DFT results

Within r2SCAN, a neutral Zr vacancy (next to 3 C and 3 N) in trigonal Zr$_3$CN$_2$ (space group P$\bar{3}$m1, trigonal) (24-atom supercell) is found to have a N(E) within ~0.4 eV of E$_F$ of 0.168 states/eV per atom. Within r2SCAN, a F dopant on an O site in cubic TiO$_2$ (space group Fd$\bar{3}$m, cubic) (25% F-doped) (remark: doubtful) is found to have a total spin magnetic moment of the cell of 0.000 μB and a maximum atom-resolved spin moment of 0.000 μB. In the lab, Sn3N4 (Fd-3m) shows an ionisation energy of 5.9 eV (film). The (0001) surface of beta-Sn3N4 (space group P63/m) (8.7 Å film) was studied in LAK, where its valence band maximum below the vacuum level equals 5.9 eV. Within PBEsol, the (110) surface of Heusler LiAg2Sn (space group Fm-3m) (9.3 Å film) is found to have a vacuum work function of 4.2 eV. Within LDA, a Ta dopant on a Zr site in tetragonal ZrGeO$_4$ (space group I$\bar{4}$m2, tetragonal) (substituted fraction x = 1/5) is found to have a cell length a of 3.809 Å, a c of 10.17 Å, a doped-site bond distance d$_{avg}$, averaged over the 6 nearest neighbours of 1.977 Å and a change in cell volume per atom of 0.846 %. Within LDA, rhombohedral Na$_2$TaNbO$_6$ (space group R3, rhombohedral) is found to have an effective mass of electrons of 0.72 m0. the orthorhombic RuTeSe (010) surface (space group Pmn2$_1$, orthorhombic) (t$_{film}$ = 12.3 Å) was studied in PET-MAD-S 1.6 (machine-learned potential), where its surface energy per unit area equals 1.0 J/m^2. Within rVV10, a Br dopant on a Te site (site 2 of 4) in trigonal TaW$_3$Se$_4$Te$_4$ (space group P3m1, trigonal) (substituted fraction x = 1/12) is found to have a substitutional energy of 0.4 eV. Within optB88-vdW, tetragonal IrRhAl$_2$ (space group P4/mmm, tetragonal) is found to have a N(E) within ~0.2 eV of E$_F$ of 0.275 states/eV per atom and a Fermi velocity averaged over the Fermi surface of 4.447 10⁵ m/s. Within PBE, the (010) surface of AlGaPAs (space group Pmc21) (6.8 Å film) is found to have an electron affinity χ of 3.8 eV. rhombohedral ZnSiN$_2$ (space group R3m, rhombohedral) was studied in optB88-vdW, where its directionally averaged hole effective mass (harmonic mean) equals 0.635 m0. A Si dopant on a Ga site in hexagonal InGaS$_2$ (space group P6$_3$mc, hexagonal) (+1.5% equibiaxial strain parallel to (0001), Si doping level 25%) was studied in PBE+D3(BJ), where its cell length a equals 3.777 Å, its c equals 15.56 Å, its doped-site bond distance d$_{avg}$, averaged over the 4 nearest neighbours equals 2.378 Å and its change in cell volume per atom equals -1.066 %. Within r2SCAN+rVV10, a neutral N self-interstitial in cubic Hf$_3$N$_4$ (28-atom supercell) is found to have a total spin magnetic moment of the cell of 1 μB and a maximum atom-resolved spin moment of 0.244 μB. monoclinic Sb$_4$Sn$_7$Ge (space group P2, monoclinic) was studied in PET-OMAD-S (machine-learned potential), where its maximum phonon frequency at Γ (simulation cell) equals 146.4 1/cm. Within PBE, a neutral Al interstitial in Pb2AlNbO6 (space group P4/mmm) (30-atom cell) is found to have a max. displacement of host atoms of 0.335 Å. A neutral Mo vacancy in cubic HfMo$_2$ (space group Fd$\bar{3}$m, cubic) (24-atom supercell) was studied in PBEsol, where its average displacement of first-nearest-neighbor atoms away from the defect site equals -0.126 Å and its max. displacement of host atoms equals 0.129 Å. Within PBE, the (11-20) surface of InGaNAs (space group P3m1) (7.6 Å film) is found to have a computed E$_g$ (direct) of 0.547 eV. A neutral O interstitial in rocksalt ZrC (space group Fm$\bar{3}$m, cubic) (32-atom supercell) was studied in PBE, where its N(E) within ~0.4 eV of E$_F$ equals 0.157 states/eV per atom. LN-type ZnSnO$_3$ was studied in rigid-ion Morse (force field), where its mean atomic volume equals 11 A^3/atom. Within PBE, the rutile GeO$_2$ (101) surface (t$_{film}$ = 12.1 Å) is found to have an electron affinity χ of 5.4 eV. Experimentally, the (110) surface of GaAs (F-43m) has an electron affinity of 4.07 eV (single crystal, (110) face, photoelectric threshold minus gap). the GaAs (110) surface (t$_{film}$ = 10.2 Å) was studied in rSCAN, where its electron affinity χ equals 4.1 eV. Within PBEsol, the tetragonal LaRu$_2$P$_2$ (101) surface (space group I4/mmm, tetragonal) (t$_{film}$ = 7.5 Å) is found to have a mean nearest-neighbor separation of 2.455 Å, a film thickness (nucleus to nucleus) of 6.409 Å and a minimum atomic pair distance r$_{min}$ of 2.258 Å. Within PBEsol, the orthorhombic In$_3$Ga$_2$P$_4$As (010) surface (space group Imm2, orthorhombic) (t$_{film}$ = 6.1 Å) is found to have a surface energy per unit area of 0.8 J/m^2. HfZrN2 (space group I41/amd) was studied in PET-OMAD-S (machine-learned potential), where its elastic stiffness coefficient c$_{44}$ equals 107.1 GPa, its Poisson's ratio (Hill) equals 0.260, its speed of sound (longitudinal, polycrystalline) equals 6.484 km s⁻¹, its shear sound speed (polycrystalline) equals 3.693 km s⁻¹ and its Debye temperature from elastic wave velocities equals 540.3 K. A Mo dopant on a vanadium site in rocksalt VO (space group Fm$\bar{3}$m, cubic) (substituted fraction x = 1/16) was studied in PBEsol, where its N(E) within ~0.4 eV of E$_F$ equals 0.664 states/eV per atom, its spin polarization P close to the Fermi level equals 5.43 %, its total spin magnetic moment of the cell equals 0.389 μB and its maximum atom-resolved spin moment equals 1.999 μB. A neutral Cd vacancy (site 4 of 7) in rhombohedral Cd$_7$S$_5$Se$_2$ (space group R3m, rhombohedral) (42-atom simulation cell, with respect to the elemental phases) was studied in PET-OMat-S (machine-learned potential), where its formation energy E$_f$ equals 3.6 eV. A neutral Cu vacancy in cubic NiCuSi (space group F$\bar{4}$3m, cubic) (24-atom simulation cell, with respect to the elemental phases) was studied in vdW-DF (remark: doubtful: it includes the strain energy of another functional's geometry), where its formation energy E$_f$ equals -2.2 eV. I substituting for Br in AgNaBr2 (space group R-3m) (1 in 14) was studied in revTPSS (remark: doubtful: it includes the strain energy of another functional's geometry), where its substitutional energy equals 0.4 eV. Within r2SCAN, the (11-20) surface of Cd3Hg2S3Se2 (space group R3m) (4.3 Å film) is found to have an electron affinity χ of 4.0 eV. A Re dopant on a Mo site (next to 6 S) in trigonal Mo$_2$S$_3$Te (space group P3m1, trigonal) (substituted fraction x = 1/8) was studied in LDA (remark: doubtful: it includes the strain energy of another functional's geometry), where its substitutional energy equals 1.8 eV. Within LDA, Pb substituting for Ti (site 1 of 3) in Ti5SnN6 (space group C2/m) (1 in 10) (remark: doubtful: it includes the strain energy of another functional's geometry) is found to have a substitutional energy of 7.9 eV. Cd on a lattice site in hcp In (space group P6$_3$/mmc, hexagonal) (6.25% Cd-doped) was studied in r2SCAN, where its N(E) within ~0.4 eV of E$_F$ equals 0.415 states/eV per atom.